{"compound": "monoclinic Al1 N2 Na1 Zn1", "space_group": "P2/m, No. 10", "method": "r2SCANh", "volume [Å³/atom]": 11.8}
{"compound": "triclinic Cl13 H3 N2 Si2", "space_group": "P1, No. 1", "method": "r2SCAN+D4", "volume [Å³/atom]": 24.3}
{"compound": "orthorhombic Ba2 Mg1 Sb2", "space_group": "Pmmn, No. 59", "method": "r²SCAN", "volume [Å³/atom]": 38.6}
{"compound": "cubic K2 Mg1 O6 Pu1", "space_group": "Fm3̄m, No. 225", "method": "r²SCAN", "volume [Å³/atom]": 13.6}
{"compound": "tetragonal Ni1 O6 Ru1 Sb1", "space_group": "P4̄2₁m, No. 113", "method": "r2SCAN+U", "volume [Å³/atom]": 10.8}
{"compound": "tetragonal As1 Lu1 S1", "space_group": "I4/mmm, No. 139", "method": "r²SCAN", "volume [Å³/atom]": 19.7}
{"compound": "monoclinic Fe1 Ge2 Pt1", "space_group": "P2₁/m, No. 11", "method": "r²SCAN", "volume [Å³/atom]": 15.1}
{"compound": "triclinic Au1 I5 Mo3 Se1", "space_group": "P1̄, No. 2", "system": "spin-unpolarized", "method": "r²SCAN", "volume [Å³/atom]": 37.1}
{"compound": "tetragonal Bi1 Cl2 La1 O2", "space_group": "P4mm, No. 99", "method": "r2SCANh", "volume [Å³/atom]": 19.1}
{"compound": "rock-salt calcium sulfide", "method": "HSEsol", "volume [Å³/atom]": 22.5, "experimental value": "volume = 23.03 Å³/atom (diffraction)"}
{"compound": "monoclinic Ba1 Hf1 O8 P2", "space_group": "C2/m, No. 12", "method": "HSE06", "volume [Å³/atom]": 15.1}
{"compound": "ScAg2Ga", "space_group": "Fm-3m", "method": "r²SCAN", "volume [Å³/atom]": 17.6}
{"compound": "cubic Na1 Pb3", "space_group": "Pm3̄m, No. 221", "method": "r²SCAN", "volume [Å³/atom]": 29.3, "experimental value": "volume = 29.13 Å³/atom (diffraction)"}
{"compound": "Ba3Al2Ge3", "space_group": "Fdd2", "method": "r²SCAN", "volume [Å³/atom]": 32.2}
{"compound": "tetragonal Mg2 Pt1", "space_group": "I4/mcm, No. 140", "method": "r²SCAN", "volume [Å³/atom]": 18.7}
{"compound": "orthorhombic Al1 F5 Pb1", "space_group": "Cmmm, No. 65", "method": "r2SCAN+rVV10", "volume [Å³/atom]": 12.6}
{"compound": "SrMgC4", "space_group": "P42/nnm", "method": "r²SCAN", "volume [Å³/atom]": 21.2}
{"compound": "rhombohedral titanium oxyfluoride", "space_group": "R3̄, No. 148", "method": "PBEsol", "volume [Å³/atom]": 17.5}
{"compound": "LiCo3Ge2O8", "space_group": "C2/m", "method": "r2SCAN+U", "volume [Å³/atom]": 10.0}
{"compound": "orthorhombic titanium oxybromide", "space_group": "Pmmn, No. 59", "method": "r²SCAN", "volume [Å³/atom]": 19.4, "experimental value": "volume = 18.77 Å³/atom (diffraction)"}
{"compound": "cubic Au1 Cd1", "space_group": "I2₁3, No. 199", "method": "r²SCAN", "volume [Å³/atom]": 18.9, "experimental value": "Au1 Cd1 (Pm-3m): volume = 18.30 Å³/atom (diffraction)"}
{"compound": "tetragonal Ag2 Na1 Sr1 Te4", "space_group": "P4mm, No. 99", "system": "spin-unpolarized", "method": "r2SCAN+rVV10", "volume [Å³/atom]": 27.8}
{"compound": "orthorhombic Cu1 Hf1 K1 Te3", "space_group": "Cmcm, No. 63", "method": "PBE", "volume [Å³/atom]": 30.2}
{"compound": "Cs2ThMoO6", "space_group": "Fm-3m", "method": "r²SCAN", "volume [Å³/atom]": 16.0}